Computed values

When CdZnO2 (P-4m2, No. 115) (uniaxial [100] strain of +0.75%) is calculated with revPBE+D3, the atomic volume is 14.6 Å^3/atom.
We ran DFT-PBE on ScGa2Al2N5 (R3m) (at 10 GPa) and found that its hole effective mass (harmonic mean over directions) is 0.665 m_0.
We ran DFT-PBE on Nb6InGa (Pm-3, No. 200) and found that its DOS near EF (about ±0.2 eV) is 1.422 states/eV per atom.
When Hf2Ti2NbN5 (Cm, No. 8) (uniaxial [001] strain of -1%) is calculated with DFT-PBEsol, the a-axis length is 9.715 Å, the b-axis lattice constant is 4.371 Å, the unit-cell parameter c is 6.841 Å, the theoretical density is 9.851 g/cm³, the average distance from each atom to its closest neighbor is 2.128 Å and the minimum distance from N to its nearest neighbors is 2.088 Å.
We ran DFT-r2SCAN on ZnLa2TiO6 (R-3, No. 148) and found that its ΔEf is -3.32 eV atom⁻¹.
We ran MACE-MPA-0 (machine-learned potential) on Pd3Cu (I4/mmm) and found that its B0 is 146 GPa.
When Ni4GeSi3 (Pm) (+1.2% biaxial strain in the (010) plane) is calculated with DFT-PBE, the DOS near EF (about ±0.2 eV) is 0.318 states/eV per atom and the mean in-plane normal stress in the tension-positive convention is 0.952 GPa.
We ran DFT-HSE06 on B4N3As (P-6m2, No. 187) (at the lattice parameters of B4N3P) and found that its theoretical E_gap is 0.68 eV.
We ran rev-vdW-DF2 on Ge2As2Te5 (P-3m1) (+2% uniaxial strain along [11-20]) (remark: doubtful: the gap is so narrow that the bands may be inverted) and found that its average electron effective mass is 0.07 m_0.
We ran PET-OMat-S (machine-learned potential) on Pb3S2Se (P-3m1) and found that its atomic volume is 28.0 Å^3/atom.
We ran DFT-PBE on Ga4AlP5 (I-4, No. 82) (at the lattice parameters of Ga4AlAs5) and found that its hole effective mass (harmonic mean over directions) is 0.179 m_0.
When PdS2 (Pbca, No. 61) (uniaxial [001] strain of -3%) is calculated with PBE+D3(BJ) (remark: doubtful: the k-mesh, or the interpolation on it, may be too coarse), the average distance from each atom to its closest neighbor is 2.169 Å, the minimum distance from S to its nearest neighbors is 2.080 Å and the average transverse strain is 0.474 %.
When Li2GeO3 (Cmc21) (-0.5% biaxial strain in the (010) plane) is calculated with DFT-r2SCAN, the average electron effective mass is 0.53 m_0.
When ZrSi2O6 (C2/c, No. 15) is calculated with MACE-MPA-0 (machine-learned potential), the B0 is 89 GPa.
When O3-LiCrO2 is calculated with DFT-PBEsol (remark: not the ground state; without LO-TO splitting), the highest-frequency Γ mode without LO–TO splitting is 566 cm-1. In experiments on it, the highest zone-centre phonon is 589 cm⁻¹ (powder, Raman scattering at ambient conditions).
We ran PBE+D3(BJ) on W3MoS8 (Imm2, No. 44) (biaxial ε∥ = +2.25%, (010) plane) and found that its average electron effective mass is 0.54 m_0.
We ran DFT-PBEsol on MgGe3Zn2O6 (P3m1) and found that its average electron effective mass is 0.77 m_0.
When Sr4RhVO8 (P4/mmm, No. 123) is calculated with DFT-r2SCAN, the highest spin moment of any atom is 0.000 μ_B.
When Ca2AuAs (Fm-3m, No. 225) is calculated with DFT-HSE06, the theoretical E_gap is 0.43 eV.
We ran DFT-r2SCAN on LiV2P2O8 (P21, No. 4) and found that its highest spin moment of any atom is 2.500 μ_B.
We ran PET-OMat-S (machine-learned potential) on InBi (R-3m, No. 166) and found that its atomic volume is 30.5 Å^3/atom. In the lab, InBi (P4/nmm) shows a volume of 29.88 Å³/atom (diffraction).
When MgZn4O5 (I-4m2) is calculated with LAK (remark: doubtful: it includes the strain energy of another functional's geometry), the ΔEf is -2.02 eV atom⁻¹.
When WN (P63/mmc, No. 194) is calculated with DFT-PBE, the ΔEf is -0.19 eV atom⁻¹. In the lab, WN (δ, WC-type, P-6m2) shows a formation enthalpy of -24.5 kJ/mol (298 K).
When PdF2 (I41/amd, No. 141) (at the lattice parameters of PdO2) is calculated with DFT-PBE, the average distance from each atom to its closest neighbor is 2.009 Å and the average nearest-neighbor distance at the 3-coordinate F site is 2.247 Å.